GGA-PBEsol predicts that Ti2W7 [P-3m1] (+1.2% uniaxial strain along [1-100]) has a volume of 15.6 Å³ per atom.
HSE predicts that Ba2MgZnN [P4/mmm] has a volume of 27.7 Å³ per atom.
r²SCAN predicts that Ru8 Ta1 [I4/mmm, tetragonal] (+0.5% strain applied along the [001] axis) has a volume of 14.1 Å³ per atom.
r²SCAN predicts that V5W2Cr [I4/mmm] (at 3 GPa) has a volume of 13.5 Å³ per atom.
r²SCAN predicts that In1 Ru2 Ti2 [P4/mbm, tetragonal] has a volume of 16.3 Å³ per atom.
r²SCAN+D3(BJ) predicts that Hf1 S6 Sn1 Ti1 [R-3, rhombohedral] (R-3-type order, 100% pairs of dissimilar atoms) has a volume of 21.6 Å³ per atom.
r²SCAN gives Au4 Mg3 Mn1 [I4/mmm, tetragonal] (+1.5% equibiaxial strain in (001)) a volume of 17.3 Å³ per atom.
MACE-MPA-0 (machine-learned potential) predicts that TaNbAgCo3 [R3m] has a volume of 14.0 Å³ per atom.
r²SCAN predicts that In6 O12 W1 [R-3, rhombohedral] (-1.5% equibiaxial strain in (11-20)) has a volume of 12.2 Å³ per atom. Experiment gives unstrained In6 O12 W1 (R-3) a volume of 12.19 Å³/atom (diffraction).
vdW-DF-cx predicts that Ca5MgSe6 [P-62m] has a volume of 30.5 Å³ per atom.
GGA-PBEsol predicts that Sr2GeO2Te2 [C2/m] (at 3 GPa) has a volume of 21.4 Å³ per atom.
OFR2 gives Sn2 Ta1 [P6422, hexagonal] a volume of 20.2 Å³ per atom. When Sn2 Ta1 (Fddd) is measured, the volume is 22.04 Å³/atom (diffraction).
GGA-PBEsol gives Al1 La1 Pd1 [P-6m2, hexagonal] a volume of 22.8 Å³ per atom.
rev-vdW-DF2 gives Br1 Po1 Sb1 [P3m1, trigonal] a volume of 33.8 Å³ per atom.
r²SCAN predicts that Ag3 S4 Tl1 Zr1 [P-43m, cubic] (+0.5% equibiaxial strain in (001)) has a volume of 27.5 Å³ per atom.
r²SCAN predicts that PtZn7 [Fm-3m] (+1.5% biaxial strain in the (110) plane) (remark: doubtful: the k-mesh, or the interpolation on it, may be too coarse) has a volume of 14.3 Å³ per atom.